When chalcopyrite CuGaS2 is calculated with DFT-PBE, the formation energy per atom is -0.59 eV per atom.

In the lab, OsTe2 (Pa-3) shows a volume of 21.81 Å³/atom (diffraction). We ran rev-vdW-DF2 on OsTe2 (Pa-3) and found that its V/N is 22.4 Å³/atom.

When In4 Se3 (Pnnm) is measured, the longitudinal speed of sound is 3.15 km/s (polycrystal, ultrasonic measurement), the transverse speed of sound is 1.81 km/s (polycrystal, ultrasonic measurement) and the Debye temperature is 198 K (from elastic constants, ultrasonic pulse-echo). When In4 Se3 (Pnnm) is calculated with DFT (LDA), the v_L is 3.23 km s⁻¹, the S-wave velocity V_S is 1.76 km s⁻¹ and the characteristic Debye temperature Θ is 194 K.

Experiment gives CsPb2Br5 (I4/mcm) a bulk modulus of 11.5 GPa (tetragonal layered, high-pressure diffraction). We ran HSE06+D3, Reuss's bound, as under hydrostatic pressure on tetragonal CsPb2Br5 and found that its K_0 is 17 GPa.

When Cu2CdGeS4 (Pmn21) is measured, a = 7.702, b = 6.549, c = 6.293 Å (orthorhombic wurtzite-like, diffraction, on the paper's own axes). We ran vdW-DF3-opt2 on wurtzite-stannite Cu2CdGeS4 (Pmn21) and found that its a-axis lattice constant is 7.708 Å, its length of lattice vector b is 6.549 Å and its unit-cell edge length c is 6.309 Å.

We ran r2SCAN+D3 on ZnWO4 (P2/c) (remark: the highest polar mode's) and found that its ω_TO(Γ) is 864 1/cm.

In experiments on TlCl (Pm-3m), the shear modulus is 9.24 GPa (CsCl type, 300 K, Hill average from single-crystal constants, ultrasonic pulse), the Young's modulus is 25 GPa, the Poisson's ratio is 0.33 (CsCl type, 300 K, Hill average from single-crystal constants, ultrasonic pulse), the C11 is 40.3 GPa (cubic, single crystal, 298 K) and the C12 is 15.3 GPa (single crystal). When B2 TlCl is calculated with revTPSS, the effective isotropic shear modulus μ is 12.4 GPa, the Young's modulus (isotropic average) is 32.2 GPa, the aggregate Poisson's ratio is 0.301, the elastic stiffness coefficient c11 is 44.8 GPa, the elastic stiffness coefficient c12 is 18.1 GPa and the elastic stiffness coefficient c13 is 18.1 GPa.

In the lab, NiO (Fm-3m) shows a zone-centre LO phonon of 577 cm⁻¹ (298 K, neutron scattering). When rock-salt NiO is calculated with DFT (LDA), the maximum phonon frequency at Γ with the non-analytical term correction is 413 1/cm and the LO(Γ) frequency is 413 1/cm.